Simulation summary

Calculations on anti-Ruddlesden-Popper Sr4Sb2O (space group I4/mmm) with HSE06@PBE yield a computed energy gap of 1.62 eV. With HSE06@PBE, we obtain for GeN$_{2}$OSi (space group Cm) a computed energy gap of 5.15 eV. With DFT (LDA), we obtain for CN$_{5}$TaW$_{5}$ (space group P3m1) a computed energy gap of 0.00 eV. Calculations on AlAs$_{6}$B$_{5}$ (space group P$\bar{6}$2m) with r2SCAN+rVV10 yield a computed energy gap of 0.44 eV. Calculations on InN$_{4}$Sc$_{2}$Y (space group P4mm) ((001) biaxial strain, ε = -2.25%) with DFT-HSE06 yield a computed energy gap of 1.42 eV. With r2SCAN+D3(BJ), we obtain for CuInSe$_{2}$ (space group I$\bar{4}$2d) (in the unit cell of CuInS$_{2}$) a computed energy gap of 0.46 eV. Measurements on unstrained CuInSe2 (I-42d) find a band gap of 1.03 eV. With DFT-r2SCAN, we obtain for ZrW3Si4 (space group Cmc21) a computed energy gap of 0.00 eV. Calculations on Ga2PCl (space group P-6m2) with HSE06@PBE yield a computed energy gap of 1.47 eV. Calculations on Se$_{5}$TiW (space group Pmn2$_{1}$) (external pressure of 2.5 GPa) with DFT-HSE06 yield a computed energy gap of 0.97 eV. Calculations on CdGa$_{4}$O$_{8}$Zn (space group F$\bar{4}$3m) (external pressure of 20 GPa) with HSE06@PBE yield a computed energy gap of 4.21 eV. Calculations on Ge$_{3}$N$_{8}$Si$_{3}$ (space group P$\bar{6}$) (external pressure of 10 GPa) with DFT-PBE yield a computed energy gap of 3.47 eV. With DFT-PBE, we obtain for TiTaO4 (space group Cmmm) a computed energy gap of 0.00 eV. With DFT-PBE, we obtain for SrGa2In2 (space group Imm2) (-1.6% biaxial strain in the (010) plane) a computed energy gap of 0.00 eV. Calculations on AgCuAl (space group C2/m) (-1.5% biaxial strain in the (001) plane) with DFT-PBEsol yield a computed energy gap of 0.00 eV. Calculations on Ge3SiO8 (space group P2/m) (+1.6% uniaxial strain along [001]) with revPBE yield a computed energy gap of 1.91 eV. Calculations on Cd$_{2}$S$_{3}$Zn (space group I$\bar{4}$m2) (under uniaxial strain of +1% in the [100] direction) with HSE06@PBE yield a computed energy gap of 2.24 eV. With DFT-PBEsol, we obtain for rock-salt AgF (space group Fm$\bar{3}$m) ((110) biaxial strain, ε = +1%) a computed energy gap of 0.00 eV. When unstrained AgF (Fm-3m) is measured, the band gap is 2.8 eV (4.8 K). Calculations on CN$_{6}$SiW$_{8}$ (space group Fmm2) (under uniaxial strain of -3% in the [100] direction) with WC yield a computed energy gap of 0.00 eV. With DFT-r2SCAN, we obtain for CaI$_{2}$ (space group Pnnm) a computed energy gap of 3.90 eV. In experiments on CaI2 (P-3m1), the band gap is 6.0 eV. Calculations on GeY2Te4 (space group I-4m2) with DFT-PBE yield a computed energy gap of 0.57 eV. With mBJ, we obtain for B$_{2}$GeO$_{6}$Pb (space group R$\bar{3}$) a computed energy gap of 5.13 eV. Calculations on In2SSeTe (space group R3m) (in the Sb2SSeTe lattice) with DFT-HSE06 yield a computed energy gap of 0.00 eV. Calculations on Cs2KInI6 (space group Fm-3m) with DFT-r2SCAN yield a computed energy gap of 1.72 eV. With PBE0@PBE, we obtain for LiMg14SbO16 (space group P4/mmm) a computed energy gap of 2.94 eV. Calculations on GaLuO$_{3}$ (space group P3m1) with TASK yield a computed energy gap of 2.25 eV. With GFN1-xTB (tight binding), we obtain for a 2D form of MoSe$_{4}$Zr (+2% in-plane uniaxial strain perpendicular to the shortest lattice vector) (remark: doubtful: the gap is so narrow that the bands may be crossed or inverted) a computed energy gap of 0.12 eV. Calculations on As$_{2}$Mg$_{3}$P$_{2}$Sb$_{2}$ (space group Cmm2) (uniaxially strained by +1% along [010], zero transverse strain) with vdW-DF-cx yield a computed energy gap of 0.00 eV. Calculations on InLiO$_{2}$ (space group R$\bar{3}$m) with GW (G₀W₀@PBE) yield a computed energy gap of 3.88 eV. Experimentally, InLiO2 (I41/amd) has an optical gap of 4.0 eV (from a Tauc plot, at an unstated temperature, by diffuse reflectance, on a powder). Calculations on MoSTe (space group R3m) with rVV10 yield a computed energy gap of 0.45 eV. Calculations on In2GaAs3 (space group P3m1) (+4.5% biaxial strain in the (0001) plane, other dimensions held) with PBE+SOC (remark: doubtful: the gap is so narrow that the bands may be crossed or inverted) yield a computed energy gap of 0.05 eV. With DFT-PBE, we obtain for MgInCH (space group P4/mmm) a computed energy gap of 0.00 eV. With HSE06@PBE, we obtain for N$_{2}$NbTa (space group Imm2) ((001) biaxial strain, ε = +3%) a computed energy gap of 0.96 eV.